Simulation summary

crystal, symmetry, case, measured, functional, remark, result
MgBe2ZnS4, #111, -, -, PBEsol+U, -, elastic stiffness constant C33 126.2 GPa; elastic stiffness constant C44 46.44 GPa; maximum zone-centre vibrational frequency of the computational cell 560.5 cm-1; polycrystalline Poisson's ratio ν (Hill average) 0.298; longitudinal sound velocity vl (polycrystalline) 6.768 km/s; transverse elastic wave velocity in the polycrystal 3.628 km/s
MnPdNi4, #216, -, -, hybrid DFT (HSE06), -, magnetization M 1.2 μ_B/atom
ZnO, -, -, "thermal conductivity = 0.6 W/(cm K), thermal conductivity = 60 W/(m K) (wurtzite, in the basal plane), thermal conductivity = 54 W/(m K) (single crystal, along c, 300 K)", DFT (PBEsol), -, "frequency of the lowest Γ-point optical mode (negative values denote imaginary frequencies) 88.53 cm-1; κl,avg (300 K) 45.43 W/m·K; κL perpendicular to c at 300 K 43.13 W/m·K; κph ∥ c at 300 K 50.03 W/m·K; Tr(κL)/3 at 300 K with zero isotopic mass variance 50.19 W/m·K"
HP1-SiS2, #14, -, -, r2SCAN+D3(BJ), -, frequency of the lowest Γ-point optical mode (negative values denote imaginary frequencies) 83.44 cm-1
ordered Mg0.25Hg0.75Te, #215, -, -, SG4, -, maximum zone-centre vibrational frequency of the computational cell 243.2 cm-1; excess enthalpy over a mechanical mixture of F-43m HgTe and F-43m MgTe 12.53 meV/atom
RbSnH2, C2, -, -, DFT (PBEsol), without LO-TO splitting, highest-frequency Γ mode without LO–TO splitting 1541 cm-1
HgZn3S3Te, #160, -, -, SevenNet-l3i5 (machine-learned potential), -, volume per atom 24 Å3/atom
4H-ZnS, #186, -, "volume = 19.81 Å³/atom (4-layer polytype, diffraction)", hybrid DFT (HSE06), -, volume per atom 20 Å3/atom
TiTaNb, #107, -, -, DFT (PBEsol), -, lattice parameter a 3.273 Å; unit-cell parameter c 9.623 Å; theoretical density 10.36 g/cm3; average nearest-neighbor distance 2.792 Å
Hf3Si5C8, #156, -, -, DFT (PBEsol), -, formation energy per atom -0.1 eV/atom
LiYSe2, #164, -, -, DFT (PBEsol), -, harmonic average of the effective mass of holes over crystal directions 0.403 m_0; Voigt–Reuss–Hill shear modulus 28.12 GPa; modulus of elasticity (Hill average) 69.15 GPa; elastic stiffness constant C11 100.6 GPa; elastic stiffness constant C12 30.20 GPa
SrMgSe2, #166, -, -, PBEsol on HSE06 bands+SOC, -, hole mobility perpendicular to the c axis at 300 K 27.67 cm²/(V s); μh along c at 300 K 63.61 cm²/(V s); hole mobility at 300 K averaged over directions in the strained plane 27.67 cm²/(V s); mobility of holes along the normal to the strained plane at T = 300 K 63.61 cm²/(V s)
BaLaAuO4, #107, -, -, hybrid DFT (HSE06), doubtful, calculated bandgap energy 0.8 eV
CdAs2, #98, -, -, hybrid DFT (HSE06), -, calculated minimum direct band gap 1.496 eV
ZrPdSi2, #166, -, -, hybrid DFT (HSE06), -, volume per atom 16 Å3/atom
Cu2MnZrTe4, #42, -, -, DFT (PBEsol), -, "theoretical density 5.785 g/cm3; average nearest-neighbor distance 2.598 Å; lattice parameter a 8.560 Å; lattice parameter b 8.575 Å; unit-cell parameter c 12.26 Å; ⟨dNN⟩ (Te site, 4-fold coordination) 2.636 Å"
ordered ZrSe0.75S1.25, #8, -, -, GFN1-xTB (tight binding), doubtful: it relaxed to a cell whose proportions differ from the given one's by over 8%, frequency of the lowest Γ-point optical mode (negative values denote imaginary frequencies) 30.31 cm-1
ScIr2Ga4, #166, -, -, vdW-DF3-opt2, -, formation energy per atom -0.6 eV/atom
Ti2TaCu3, #10, -, -, MACE-MPA-0 (machine-learned potential), -, frequency of the lowest Γ-point optical mode (negative values denote imaginary frequencies) 72.79 cm-1
Ta2MoWS8, #1, -, -, r2SCAN+D3(BJ), -, volume per atom 19 Å3/atom
MgCdZn5O7, R3m, -, -, MACE-MPA-0 (machine-learned potential), -, formation energy per atom -1.7 eV/atom
ZnSnO3, #12, -, -, DFT (PBEsol), doubtful, harmonic average of the effective mass of holes over crystal directions 2.858 m_0
BaSrPdZn, #160, same cell size and shape as BaSrPdAl, -, r2SCAN+SOC, doubtful, average band velocity magnitude at EF 3.318 10⁵ m/s
BeAu2, #139, -, -, LAK, -, formation energy per atom 0.0 eV/atom
Au2Ge2BiSb, Pm, +1% uniaxial strain along [001], -, hybrid DFT (HSE06), doubtful: it relaxed to a cell whose proportions differ from the given one's by over 8%, calculated bandgap energy 0.0 eV
ordered MgS0.4Te0.6, #119, -, -, OFR2, -, volume per atom 28 Å3/atom
Hg2SiGePAs3, P1, -, -, PET-OMat-S (machine-learned potential), -, volume per atom 25 Å3/atom
TiRhIr2Al8, #123, -, -, DFT (PBEsol), -, bulk resistivity at room temperature 73 μΩ·cm
ScSb2Se2S2Br, #12, -, -, SevenNet-0+D3(BJ) (machine-learned potential), without LO-TO splitting, highest-frequency Γ mode without LO–TO splitting 282 cm-1
InGa4Al2P7, #160, -, -, hybrid DFT (HSE06), -, calculated bandgap energy 1.9 eV
NbHf2SiC4, #156, same cell size and shape as NbTi2SiC4, -, MACE-MPA-0 (machine-learned potential), -, frequency of the lowest Γ-point optical mode (negative values denote imaginary frequencies) 17.37 cm-1
LaLuCu2O2Se2, #99, -1.6% uniaxial deformation along [100], -, DFT (r2SCAN), -, energy relative to the unstrained structure 2.009 meV/atom; longitudinal stress in uniaxial tension (+) or compression (−) -2.369 GPa